Computed values

Task: estimate the AM05 result for NpP (No. 221).
Answer: DOS within ~0.4 eV of E$_{F}$ 2.355 states/eV per atom, near-E$_{F}$ spin polarization 84.18 % and max. atomic spin moment m$_{s}$ 3.614 μ_B
In the lab, NpP (Fm-3m) shows an ordered moment of 2.2 μB (for Np).

Task: estimate the PBEsol result for the (100) surface of Ta7Mo (I4/mmm) (11.5 Å film).
Answer: DOS within ~0.2 eV of E$_{F}$ 1.202 states/eV per atom

Q: What does r2SCAN give for the $\mathrm{Mn_{Pb}}$ defect (3-fold site) in minium (Pb$_{3}$O$_{4}$) (on 1 of 12 sublattice sites)?
A: The c lattice constant is 6.821 Å, the mean distance between the dopant and its 3 nearest neighbours is 1.861 Å and the ΔV$_{atom}$/V$_{atom}$ is -3.231 %.

Q: What does PBEsol give for inverse Heusler Fe$_{2}$CoGe?
A: The stiffness matrix element C44 is 135.9 GPa, the max. atomic spin moment m$_{s}$ is 2.620 μ_B and the isotropic Poisson ratio (VRH) is 0.331.